r2SCAN meta-GGA predicts that Pt7Ga [Fm-3m] has a mean atomic volume of 15.1 Å³/atom. r2SCAN meta-GGA gives triclinic Nb<sub>12</sub>CoBi<sub>3</sub>O<sub>36</sub> [No. 1] a mean atomic volume of 13.3 Å³/atom. r2SCAN+rVV10 predicts that triclinic Sn<sub>8</sub>Ga<sub>32</sub>BeSb<sub>16</sub>Te<sub>8</sub> [No. 1] (without spin polarization) has a mean atomic volume of 28.6 Å³/atom. DFT (PBEsol) gives orthorhombic V<sub>3</sub>GeN [No. 63] a mean atomic volume of 11.5 Å³/atom. As measured, Ca3PN (Pm-3m) has a volume of 21.16 Å³/atom (diffraction). HSE06 hybrid DFT predicts that Ca3PN [Pm-3m] has a mean atomic volume of 20.8 Å³/atom. r2SCAN meta-GGA predicts that hexagonal Co<sub>3</sub>Si [No. 194] (without spin polarization) has a mean atomic volume of 10.1 Å³/atom. r2SCAN meta-GGA predicts that tetragonal In<sub>2</sub>Ni<sub>9</sub>Gd [No. 127] has a mean atomic volume of 13.4 Å³/atom. r2SCAN meta-GGA gives orthorhombic Zr<sub>3</sub>C<sub>2</sub> [No. 70] a mean atomic volume of 15.7 Å³/atom. Measurements on CdLi2GeS4 (Pmn21) find a volume of 21.10 Å³/atom (296 K, diffraction). r2SCAN+rVV10 predicts that orthorhombic CdLi<sub>2</sub>GeS<sub>4</sub> [No. 31] has a mean atomic volume of 21.0 Å³/atom. r2SCAN+rVV10 gives orthorhombic CeSb<sub>2</sub> [No. 64] a mean atomic volume of 29.3 Å³/atom. HSE06+D3 predicts that monoclinic TaKOCl<sub>4</sub> [No. 5] has a mean atomic volume of 23.1 Å³/atom. r2SCAN+rVV10 gives tetragonal Zn<sub>2</sub>NiTi<sub>3</sub> [No. 99] a mean atomic volume of 14.5 Å³/atom.